Computed values

GLLB-SC run on high quartz (SiO2), +1.6% biaxial strain in the (0001) plane finished: computed band gap = 9.61 eV; vs observed: unstrained SiO2 (quartz, P3121): band gap 9.0 eV (approximate)
revTPSS run on D022 NbPd3 (I4/mmm) finished: computed band gap = 0.00 eV
HSE06@PBE run on delta-Ga2O3 finished: computed band gap = 3.74 eV; vs observed: Ga2O3 (C2/m): band gap 4.85 eV (300 K)
DFT-r2SCAN run on Na3AgH4O4 (Cm) finished: computed band gap = 1.59 eV
DFT-r2SCAN run on ThHg2 (P63/mmc), -3.6% biaxial strain in the (10-10) plane, other dimensions held finished: computed band gap = 0.00 eV
SCAN run on Zn4HfSnO8 (P2/m) finished: computed band gap = 2.19 eV
DFT-PBEsol run on tetragonal CaMnO3 finished: computed band gap = 0.49 eV; vs observed: CaMnO3 (Pnma): band gap 1.55 eV (onset of optical conductivity)
DFT-PBEsol run on MgGeAs2 (Pna21) finished: computed band gap = 0.77 eV
DFT-HSE06 run on ZrO2 (Fm-3m), on the lattice of CeO2 finished: computed band gap = 4.40 eV; vs observed: unstrained ZrO2 (cubic fluorite, Fm-3m): band gap 5.8 eV (indirect)
DFT-PBEsol run on Ge3As4 (Fd-3m) finished: computed band gap = 0.00 eV
PW91 run on TaMoS2Se2, 2D slab finished: computed band gap = 0.00 eV
HSE06@PBE run on Ca6PSbCl6 (P4/mmm) finished: computed band gap = 2.82 eV
HSE06@PBE run on ordered Mg0.75Cd0.125Zn0.125O (P4/mmm) finished: computed band gap = 2.73 eV
DFT (LDA) run on Sr2SnTiO6 (P4/mmm), started as P4mm finished: computed band gap = 1.86 eV
HSE06@PBE run on ZrSiC2 (P3m1), +0.8% biaxial strain in the (0001) plane finished: computed band gap = 1.66 eV
DFT-PBE run on ordered Hf0.5Zr0.5Si0.5Ge0.5 (Pmma), on the lattice of HfTiSiGe finished: computed band gap = 0.00 eV
HSE06+D3(BJ) run on ordered Hf0.5Ti0.5O2 (P-4m2) finished: computed band gap = 3.97 eV; vs observed: Hf0.5Ti0.5O2 (orthorhombic, Pbcn): optical gap 3.42 eV (film, annealed, indirect allowed transition, XPS Hf:Ti 0.38:0.62, optical absorption)
DFT-PBEsol run on ZrS (P63/mmc), on the lattice of TiS finished: computed band gap = 0.00 eV; vs observed: unstrained ZrS (NaCl type, Fm-3m): band gap 0 eV (a metal, no gap)
HSE06@PBE run on ordered Sn1.5Ge0.5SiN4 (Pm) finished: computed band gap = 2.54 eV
PBE+D3(BJ) run on PbSiP2 (P3m1), at 8 GPa finished: computed band gap = 0.00 eV
DFT-PBEsol run on hedenbergite (CaFeSi2O6), -1% biaxial strain in the (100) plane finished: computed band gap = 0.22 eV
HSE06@PBE run on ordered In0.25Ga0.75N (Cm), +0.5% biaxial strain in the (100) plane finished: computed band gap = 1.92 eV; vs observed: In0.25Ga0.75N (alloy, P63mc): band gap 2.55 eV (film, 105 nm, 295 K, optical transmission)
PBE0 run on CdSnF6 (R-3), +4.5% biaxial strain in the (0001) plane finished: computed band gap = 6.64 eV
DFT (LDA) run on Se (P3121) finished: computed band gap = 0.21 eV; vs observed: band gap 1.8 eV (grey (trigonal))